Simulation summary

r²SCAN predicts that Pd2NiPtSi2 (P2_1/m) (m/n superlattice, m = 2, n = 2) has an E_f of -0.66 eV/atom.

r²SCAN predicts that Fe6AlCd (Pm-3) (m/n superlattice, m = 1, n = 1) has a magnetic moment per atom of 1.95 μB/atom.

HSE06 predicts that HgAsP (I212121) has a computed band gap of 0.00 eV.

HSE06 gives TiFeIrGa (F-43m) an E_f of -0.61 eV/atom.

HSE06 gives Ni3Pd3Cd2 (P-6m2) (1 + 1 superlattice) an E_f of -0.28 eV/atom.

MACE-MPA-0 (machine-learned potential) predicts that TiGe (Pnma) has an E_f of -0.59 eV/atom.

OFR2 gives Cu3Ag3Al2 (Pmm2) (m/n superlattice, m = 1, n = 1) a density of states within about 0.4 eV of the Fermi energy of 0.313 states/eV per atom.

OFR2 predicts that TaMoCr2C2 (Pm) has a computed band gap of 0.00 eV.

SevenNet-l3i5 (machine-learned potential) predicts that SrGeO3 (Pm-3m) has a V/N of 11.5 A^3/atom. Experimentally, SrGeO3 (C2/c) has a volume of 15.91 Å³/atom (293 K, diffraction).

PBEsol predicts that Ca2MoWO8 (I-4) (m/n superlattice, m = 1, n = 1) has an E_f of -2.64 eV/atom.

PBEsol gives scheelite-type strontium molybdate(VI) (I4_1/a) a V/N of 14.4 A^3/atom. In the lab, SrMoO4 (I41/a) shows a volume of 14.59 Å³/atom (diffraction).

GW (G0W0 from PBE) gives KAgBr2 (P4/mmm) (m/n superlattice, m = 1, n = 1) a computed band gap of 2.49 eV.

r²SCAN gives dititanium carbide (I4_1/amd) a density of 4.456 g/cm³, a mean distance to the closest neighbouring atom of 2.105 angstrom, a lattice constant a of 4.240 angstrom, a lattice parameter c of 8.934 angstrom and an average bond length from C to its 6 closest atoms of 2.118 angstrom.

SevenNet-l3i5 (machine-learned potential) gives CoPdMnNi (R3m) (m/n superlattice, m = 1, n = 1) an arithmetic mean of the Voigt and Reuss shear moduli of 52.25 GPa, a Hill Young's modulus EH of 140.9 GPa, a maximum phonon frequency at Γ (simulation cell) of 301.5 cm-1, a Hill-averaged Poisson ratio of 0.348, a polycrystalline P-wave velocity of 4.942 km s⁻¹ and a transverse acoustic velocity vT in polycrystalline form of 2.387 km s⁻¹.

LDA gives K2ScInO4 (P-3m1) (m/n superlattice, m = 1, n = 1) a V/N of 13.3 A^3/atom.

vdW-DF-C09 predicts that Ca2PdIrIn (Pmmm) (1 + 1 superlattice) (remark: doubtful: it includes the strain energy of another functional's geometry) has an E_f of -0.59 eV/atom.

vdW-DF-cx predicts that CaLaTeSe (P4/mmm) (m/n superlattice, m = 3, n = 3) (remark: doubtful: it includes the strain energy of another functional's geometry) has an E_f of -1.84 eV/atom.

r²SCAN predicts that FeCo3Al2 (P4/mmm) has a computed band gap of 0.00 eV.

WC gives LiPdAu (Imma) (m/n superlattice, m = 1, n = 1) a density of states within about 0.4 eV of the Fermi energy of 0.375 states/eV per atom.

r2SCAN+SOC predicts that LaCo2BC (I4mm) has a density of states within about 0.4 eV of the Fermi energy of 0.389 states/eV per atom.

TM gives BaAgS2 (Cmcm) a density of states within about 0.4 eV of the Fermi energy of 0.388 states/eV per atom.

r²SCAN predicts that HfScRu (Pmmm) (m/n superlattice, m = 1, n = 1) has an E_f of -0.48 eV/atom.

PET-OMat-S (machine-learned potential) predicts that Rb2Pt3Se2S2 (Fmm2) (m/n superlattice, m = 1, n = 1) has a θD^el of 90.72 K.

r2SCAN+D3(BJ) predicts that SiGeSe2S2 (P2_1) (m/n superlattice, m = 2, n = 2) has an orientationally averaged effective hole mass (harmonic average) of 0.637 m_e.

PET-OMat-S (machine-learned potential) predicts that Ti2Pd2SiGe (Pmc2_1) (m/n superlattice, m = 4, n = 4) has a V/N of 15.4 A^3/atom.

r²SCAN predicts that Zr4Ni (I4/m) has a V/N of 20.3 A^3/atom.

PBEsol predicts that Zr3N (R-3c) has an E_f of -1.04 eV/atom.

HSE06 predicts that MgZn3Hg2TeSSe4 (Cm) (2 + 2 superlattice) has a computed band gap of 1.30 eV.

r²SCAN predicts that Hf2CTe (R3m) has a density of states within about 0.4 eV of the Fermi energy of 0.169 states/eV per atom.

AM05 gives Ga2PSb (Cm) an E_f of -0.19 eV/atom.

r²SCAN predicts that Ti2Nb2MoCo3 (P4mm) (m/n superlattice, m = 2, n = 2) has a magnetic moment per atom of 0.46 μB/atom.

r²SCAN gives ZrIn3 (I4/mmm) an E_f of -0.33 eV/atom.